First-principles data

At the PBEsol level, WNbCN [P3m1] shows a mass per unit volume of 11.90 g/cm³, a mean NN distance of 2.195 Å, a unit cell dimension a of 2.903 Å, a lattice parameter c of 5.788 Å and a mean W-site bond distance (CN = 6) of 2.187 Å. At the PBEsol level, HgMnRbCsF6 [P42/mmc] (remark: doubtful) shows an average volume per atom of 17.1 Å^3/atom. According to LDA, Ni9Pt2Fe [P4/mmm] (+2% [001] uniaxial strain, lateral dimensions fixed) has a total magnetic moment per atom of 0.75 μ_B/atom. According to PBEsol, Zn2Mg5O7 [C2/m] (remark: without LO-TO splitting) has a highest Γ-point phonon frequency of 567 cm-1. According to r²SCAN, ordered Si1.5Sn0.5C [P321] has a calculated bandgap of 1.12 eV. At the PBEsol level, an ultrathin sheet of ordered ZrPCl0.5Br0.5 (biaxial in-plane strain ε = -2%) (remark: doubtful) shows a work function Φ of 3.96 eV. According to PBE, Ru2NbSr3O9 [Cmmm] (+1% equibiaxial strain in (001)) has a calculated bandgap of 0.00 eV. According to PBE, Ti2AgCu [P4mm] (+2.25% shear strain between [001] and [100]) has a density of electronic states g(E) within roughly 0.2 eV on either side of the Fermi level of 0.611 states/eV per atom, a Fermi-surface average of vF of 3.586 10⁵ m/s, a strain energy Es of 2.070 meV per atom and a shear stress of 1.847 GPa. According to LDA, an ultrathin sheet of ordered Sb2Se1.5Te1.5 (biaxial in-plane strain ε = +1.5%) (remark: doubtful: the gap is so narrow that the bands may be inverted) has an effective mass of electrons of 0.10 mₑ. At the SevenNet-0 (machine-learned potential) level, MnFe2Ni9 [P-3m1] (+1.5% biaxial strain in the (0001) plane) shows an average volume per atom of 11.3 Å^3/atom. According to HSE06, In3PAs2 [P3m1] (-1% uniaxial strain parallel to [0001]) has a calculated bandgap of 0.26 eV. When unstrained In3PAs2 (alloy, F-43m) is measured, the band gap is 0.7 eV (0 K, transmission edge and photoluminescence). At the r²SCAN level, Ga2Sr [P6/mmm] shows an average volume per atom of 25.7 Å^3/atom. At the HSE06 level, wurtzite Si0.5Ge0.5 shows a calculated smallest valence-to-conduction band gap at the same k-point of 0.985 eV. According to PBE0, tetragonal TiPbO3 has a calculated bandgap of 3.70 eV. According to PET-OMat-S (machine-learned potential), Al2GaSb3 [P-3m1] has an E_form of 0.08 eV atom⁻¹. At the PBE level, α-Zn3P2 [P42/nmc] (+1.6% biaxial strain in the (001) plane) (remark: doubtful: the gap is so narrow that the bands may be inverted) shows an effective mass of electrons of 0.17 mₑ. According to PBEsol, WNbSi4 [F222] has a mass per unit volume of 7.749 g/cm³, a mean NN distance of 2.527 Å, a unit cell dimension a of 4.665 Å, a unit-cell parameter b of 8.292 Å, a lattice parameter c of 8.622 Å and a mean Nb-site bond distance (CN = 14) of 2.821 Å. According to PBEsol, Si4C3Ge [P63mc] has an average volume per atom of 12.6 Å^3/atom. According to PBEsol, HfAl2BaO6 [P4/mmm] has an average volume per atom of 10.4 Å^3/atom. At the MACE-MPA-0 (machine-learned potential) level, ZrSiC2 [P3m1] (-1% equibiaxial strain in (0001)) shows a strain energy Es of 2.268 meV per atom and an average in-plane stress (tensile positive) of -2.784 GPa. At the PBE+D3(BJ) level, Se [P3121] shows a unit cell dimension a of 4.062 Å, a lattice parameter c of 5.134 Å, a mass per unit volume of 5.364 g/cm³, a mean NN distance of 2.444 Å, a distance from selenium to the closest atom in its first coordination shell of 2.444 Å and a distance from Se to its farthest first-shell neighbor of 2.444 Å. Measurements on it find a = 4.36 Å (γ, hexagonal) and a density of 4.82 g/cm³ (hexagonal-rhombohedral (grey, metallic)). At the PBEsol level, Al2Mg3O6 [R3m] (under 12 GPa pressure) shows a unit cell dimension a of 3.082 Å, a lattice parameter c of 39.51 Å, a mass per unit volume of 3.417 g/cm³, a mean NN distance of 1.879 Å, a distance from magnesium to the closest atom in its first coordination shell of 1.885 Å and a distance from Mg to its farthest first-shell neighbor of 1.923 Å. At the PBE level, CuMnLa [Imma] (remark: not the ground state) shows an E_form of 0.11 eV atom⁻¹. At the PBEsol level, Al2YInN4 [P-42m] shows a minimum optical phonon frequency ω_min at the Γ point (imaginary modes negative) of 135.1 cm-1, a mean electronic dielectric constant ε∞ of 6.329 and a direction-averaged n(0) of 2.516. According to HSE06, Bi2O3 [P-4b2] has a calculated smallest valence-to-conduction band gap at the same k-point of 1.382 eV. Experiment gives Bi2O3 (β, tetragonal, P-421c) a band gap of 2.58 eV. According to PBE0@PBE, GeF2 [Pnma] has a calculated bandgap of 5.98 eV. According to GLLB-SC, BiLiCs2Br6 [Fm-3m] (-1% uniaxial strain parallel to [111]) has a hole effective mass (harmonic mean over directions) of 1.547 mₑ. According to PET-OMat-S (machine-learned potential), In2GaAlSb4 [R3m] (remark: without LO-TO splitting) has a highest Γ-point phonon frequency of 299 cm-1. According to PBE+D3(BJ), Ge2SSe3 [P3m1] has a mass per unit volume of 5.311 g/cm³, a mean NN distance of 2.526 Å, a unit cell dimension a of 3.549 Å, a lattice parameter c of 11.87 Å and a mean Ge-site bond distance (CN = 6) of 2.533 Å. According to PBEsol, VAlCr2Se6 [R3] has an E_form of -0.61 eV atom⁻¹. According to GW (G0W0 from PBEsol), AlSb [F-43m] has a calculated smallest valence-to-conduction band gap at the same k-point of 2.025 eV. Experiment gives AlSb (F-43m) a smallest direct gap of 2.3 eV (zincblende, 295 K, critical point E0, electroreflectance). According to HSE06@PBE, ordered Ge0.25Si0.75O2 [Pmmm] (under 5 GPa pressure) has a calculated bandgap of 6.24 eV.